With r²SCAN+rVV10, we obtain for KVTeO5 in #14 a volume of 14.8 Å³/atom. In the lab, KVTeO5 (P21/c) shows a volume of 15.41 Å³/atom (293 K, diffraction).
With r²SCAN, we obtain for NiSi in #139 a volume of 15.7 Å³/atom. Measurements on NiSi (Pnma) find a volume of 12.09 Å³/atom (diffraction).
Calculations on Rh3Ir5 in #123 with r²SCAN yield a volume of 14.0 Å³/atom.
With rev-vdW-DF2, we obtain for SrZnPbAs2 in R-3m a volume of 26.4 Å³/atom.
With r²SCAN+U, we obtain for Ti2SnO6 in #74 a volume of 12.2 Å³/atom.
With r²SCAN, we obtain for ordered Ba1.5Sr0.5GaSbO6 in #224 a volume of 12.9 Å³/atom.
With r²SCAN, we obtain for Na3Bi2O6 in #13 a volume of 14.6 Å³/atom.
With HSE06+D3, we obtain for (NH4)8MnO4(IO4)7 in #81 a volume of 11.1 Å³/atom.
Calculations on Zr3Pt in Pm-3n with r²SCAN yield a volume of 20.1 Å³/atom.
Calculations on La2TeO6 in #4 with r²SCAN yield a volume of 15.2 Å³/atom.
With r²SCAN+U+rVV10, we obtain for Mn2GeSi4O12 in #2 a volume of 12.0 Å³/atom.
With r²SCAN, we obtain for Pt8Al in #12 a volume of 15.1 Å³/atom.